{"compound": "tetragonal ScZr2MgN", "space_group": "P4/mmm", "method": "hybrid DFT (HSE06)", "V/N [Å³/atom]": 18.1}
{"compound": "rhombohedral V6Mo", "space_group": "R-3", "system": "-3% (0001) biaxial strain", "method": "r2SCAN+rVV10", "V/N [Å³/atom]": 13.3}
{"compound": "cubic Cs2KCuF6", "space_group": "Fm-3m", "system": "-0.8% (111) biaxial strain", "method": "DFT-PBEsol", "magnetization M [Bohr magnetons per atom]": 0.20}
{"compound": "Ge3SiO8", "space_group": "R-3", "system": "on the lattice of Sn3SiO8", "method": "LAK", "calculated minimum direct band gap [eV]": 0.342}
{"compound": "NbTi5C6", "space_group": "P-3m1", "method": "HISS", "V/N [Å³/atom]": 10.1}
{"compound": "orthorhombic In2GaSb3", "space_group": "Cmc21", "method": "HSEsol", "calculated minimum direct band gap [eV]": 0.232}
{"compound": "orthorhombic TiRu", "space_group": "Cmmm", "method": "DFT-PBEsol", "mass density [g/cm^3]": 8.639, "mean nearest-neighbor separation [angstrom]": 2.533, "a-axis length [angstrom]": 3.062, "cell length b [angstrom]": 4.634, "lattice parameter c [angstrom]": 4.035, "average nearest-neighbor distance at the 12-coordinate Ti site [angstrom]": 2.792}
{"compound": "tetragonal GaAl2BN4", "space_group": "I-42m", "system": "-1% (001) biaxial strain", "method": "PET-OMAD-S (machine-learned potential)", "V/N [Å³/atom]": 9.3}
{"compound": "rhombohedral InGa4P2Sb3", "space_group": "R3m", "system": "at 1 GPa", "method": "r2SCAN+SOC", "near-Fermi-level density of states (DOS, window half-width ≈ 0.2 eV) [states/eV per atom]": 0.017}
{"compound": "orthorhombic Cs2KNaOAt2", "space_group": "Immm", "method": "AM05", "effective mass of electrons [m0]": 0.29}
{"compound": "orthorhombic MgScPt", "space_group": "Cmcm", "system": "-4.5% (001) biaxial strain", "method": "DFT-PBEsol", "lowest zone-center optical phonon frequency (negative if imaginary) [cm^-1]": 43.62}
{"compound": "rhombohedral CsRb2BiF6", "space_group": "R3", "system": "+1% equibiaxial strain in (0001), other strain components zero", "method": "DFT (r2SCAN)", "lowest zone-center optical phonon frequency (negative if imaginary) [cm^-1]": 60.87, "orientationally averaged electronic relative permittivity εr,∞": 2.156, "n∞ (orientational average)": 1.468, "birefringence Δn (ne − no)": -0.017}
{"compound": "hexagonal BaGaGe", "space_group": "P-6m2", "method": "PET-OMat-S (machine-learned potential)", "V/N [Å³/atom]": 28.7}
{"compound": "orthorhombic MoN", "space_group": "Pnma", "method": "DFT (r2SCAN)", "near-Fermi-level density of states (DOS, window half-width ≈ 0.4 eV) [states/eV per atom]": 0.377}
{"compound": "tetragonal WFe4", "space_group": "I4/mmm", "method": "hybrid DFT (HSE06)", "V/N [Å³/atom]": 13.0}
{"compound": "trigonal Sc2B", "space_group": "P-3m1", "system": "lattice fixed to that of Sc2C", "method": "rVV10", "lowest zone-center optical phonon frequency (negative if imaginary) [cm^-1]": 169.4}
{"compound": "InGaTe3", "space_group": "P21/m", "method": "rVV10", "lowest zone-center optical phonon frequency (negative if imaginary) [cm^-1]": 24.27}
{"compound": "TiO2(B)", "space_group": "C2/m", "method": "DFT (LDA)", "V/N [Å³/atom]": 11.6, "experimental value": "TiO2 (P42/mnm): volume = 10.39 Å³/atom (300 K, diffraction)"}
{"compound": "orthorhombic Ga2AlSb3", "space_group": "F222", "method": "AM05", "near-Fermi-level density of states (DOS, window half-width ≈ 0.4 eV) [states/eV per atom]": 0.393}
{"compound": "orthorhombic HfAgInSn", "space_group": "Pmmm", "method": "WC", "remark": "doubtful: it includes the strain energy of another functional's geometry", "formation energy per atom [eV atom⁻¹]": -0.17}
{"compound": "BaAgO2", "space_group": "P4/mmm", "method": "DFT-PBEsol", "V/N [Å³/atom]": 16.3}
{"compound": "orthorhombic Nb3Mo", "space_group": "Cmcm", "method": "hybrid DFT (HSE06)", "near-Fermi-level density of states (DOS, window half-width ≈ 0.2 eV) [states/eV per atom]": 0.897}
{"compound": "NbRh2Sn", "space_group": "I4/mmm", "method": "DFT-PBEsol", "V/N [Å³/atom]": 15.8}
{"compound": "orthorhombic LaYBi2O4Se2", "space_group": "Amm2", "method": "MACE-MPA-0 (machine-learned potential)", "formation energy per atom [eV atom⁻¹]": -2.13}
{"compound": "monoclinic Au5In", "space_group": "C2/m", "method": "DFT (r2SCAN)", "remark": "without LO-TO splitting", "ω_max(Γ) [cm^-1]": 140}
{"compound": "monoclinic ZnHgSSe", "space_group": "Cc", "method": "DFT-PBEsol", "V/N [Å³/atom]": 23.6}
{"compound": "orthorhombic Si5C3", "space_group": "Amm2", "system": "at 8 GPa", "method": "DFT (r2SCAN)", "near-Fermi-level density of states (DOS, window half-width ≈ 0.2 eV) [states/eV per atom]": 0.256}
{"compound": "trigonal Ag3AlGa2Se6", "space_group": "P31m", "method": "hybrid DFT (HSE06)", "mass density [g/cm^3]": 6.113, "mean nearest-neighbor separation [angstrom]": 2.555, "a-axis length [angstrom]": 6.506, "lattice parameter c [angstrom]": 7.144, "average distance between Al and its 6 nearest neighbours [angstrom]": 2.570, "average distance between Ga and its 6 nearest neighbours [angstrom]": 2.605}
{"compound": "HgZnSeTe", "space_group": "R3m", "method": "DFT-PBEsol", "V/N [Å³/atom]": 28.3}
{"compound": "monoclinic As2Se3", "space_group": "P21/c", "system": "-3% uniaxial strain along [001], other dimensions held", "method": "DSH", "calculated E_gap [eV]": 1.92, "experimental value": "unstrained As2Se3 (P21/c): band gap = 2.1 eV (crystalline)"}
{"compound": "tetragonal Cs2SrMgBi2", "space_group": "P-4m2", "method": "DFT-PBEsol", "formation energy per atom [eV atom⁻¹]": -0.61}
{"compound": "GeSi2", "space_group": "Imma", "system": "at 6 GPa", "method": "DFT (r2SCAN)", "V/N [Å³/atom]": 19.7}